At the optB86b-vdW level, ZrBCl (No. 164) shows a volume of 15.5 Å³/atom.
At the r2SCAN meta-GGA level, KTh2Te6 (No. 139) shows a share of sunlight that a flat surface absorbs of 55 %, a plasmonic quality −ε1/ε2 at 633 nm of 0.00, a reflectance at 633 nm of 37 % and a transmittance of daylight through a film 10 nm thick of 59 %.
According to DFT (PBEsol), Pt2GaAl2 (No. 164) has a phonon-limited resistivity at 300 K along the best direction of 6.46 μΩ cm, a ratio of the highest to the lowest resistivity by direction of 2.21, a phonon-limited resistivity at 77 K by Ziman's formula of 1.31 μΩ cm, a rise of the phonon-limited resistivity with temperature at 300 K of 0.37 % per K, a Drude lifetime of the electrons at 300 K of 20.7 fs and a plasma energy in PBEsol of 5.47 eV.
According to r2SCAN+rVV10, BaAuTeCl (No. 129) has an energy of formation of -1.60 eV/atom.
According to the Bethe-Salpeter equation (on r2SCAN's bands), ordered Sn0.5Ge0.5F2 (No. 5) has a binding energy of the lowest singlet exciton by the Bethe-Salpeter equation of 0.779 eV, a height of the first bright exciton above the lowest singlet of 0.000 meV, a total oscillator strength of the first bright exciton of 5.71 per nm³, a best-polarised oscillator strength of the first bright exciton of 17.1 per nm³ and a height of the lowest singlet exciton above the lowest triplet of 1053.3 meV.
According to HSE06+D3, antimony telluride iodide (SbTeI) (No. 62) has an energy of formation of -0.24 eV/atom. Measurements on SbTeI (C2/m) find a formation enthalpy of -55.9 kJ/mol (at 298 K, by electromotive force measurements).
According to r2SCAN+rVV10, CaCl2-type calcium dibromide (No. 58) has a density of 3.44 g/cm³, an energy above competing phases of 6 meV/atom and a cohesive energy of 4.02 eV/atom. In experiments on it, the density is 3.35 g/cm³ (298 K) and the cohesive energy is 3.76 eV per atom (heats of formation).
According to r2SCAN+rVV10, ThBrCl (No. 156) has a density of 6.96 g/cm³ and a cohesive energy of 4.94 eV/atom.
According to r2SCAN+rVV10, lithium metaphosphate (LiPO3) (No. 172) has an energy of formation of -2.36 eV/atom. Experiment gives LiPO3 (monoclinic, P2/c) a formation enthalpy of -1254.8 kJ/mol (298 K).
According to r2SCAN+rVV10 with independent particles and HSE06's gap, at 589 nm, caesium metaarsenite (CsAsO2) (No. 9) (gap: HSE06, wavelength: 589, thickness: 500) has a refractive index at 589 nm, if that lies below the direct gap of 1.85 and a birefringence at 589 nm, if that lies below the direct gap of 0.074.
According to r2SCAN+rVV10, BeTeCl2 (No. 119) has an energy of formation of -1.23 eV/atom.
According to HSE06 hybrid DFT, Rb2InSbO3 (No. 160) has a calculated least direct gap of 1.86 eV and a density of 4.51 g/cm³.
At the r2SCAN meta-GGA level, Sr2YSbO6 (No. 225) shows an energy of formation of -2.90 eV/atom.
At the PBEsol, at 300 K with vibrations level, praseodymium tribromide (PrBr3) (No. 176) shows a volume at 300 K with vibrations by PBEsol of 30.20 Å³ per atom. As measured, it has a volume of 29.59 Å³/atom (diffraction).
According to r2SCAN's bands fitted to HSE06's (with spin-orbit coupling), BeICl (P42/nmc) (temperature: 300, bands: hse06, carriers: holes, doping: 19) has a band gap of the bands used, in HSE06 with spin-orbit coupling of 4.19 eV.
According to r2SCAN+rVV10, CuTe2Cl (No. 14) has an exfoliation energy of 21.2 meV/Å².
According to r2SCAN+rVV10, Sr2GaNbO6 (No. 12) has a mean electron mass of 1.92 m_e.
According to DFT (PBEsol), ScPdAl5 (No. 123) has a resistivity at 300 K of a square wire 8 nm wide of 22.5 μΩ cm.
According to r2SCAN+rVV10, Ga2As2Te5 (No. 164) has a net moment of 0.00 μB/atom.
At the r2SCAN+rVV10 level, KSn2Br5 (No. 140) shows an energy of formation of -1.14 eV/atom.
At the r2SCAN meta-GGA level, Ga2GeS5 (No. 8) shows a volume of 22.1 Å³/atom.
At the rev-vdW-DF2 level, germanium(II) fluoride (GeF2) (No. 19) shows a density of 3.78 g/cm³ and an energy above competing phases of -19 meV/atom. Experiment gives it a density of 3.64 g/cm³ (orthorhombic, 298 K).
At the r2SCAN+rVV10 level, Ti2CTe2 (No. 164) shows a volume of 18.9 Å³/atom.
According to HSE06 hybrid DFT, Lu(BF4)F2 (No. 11) has a calculated band gap of 9.66 eV.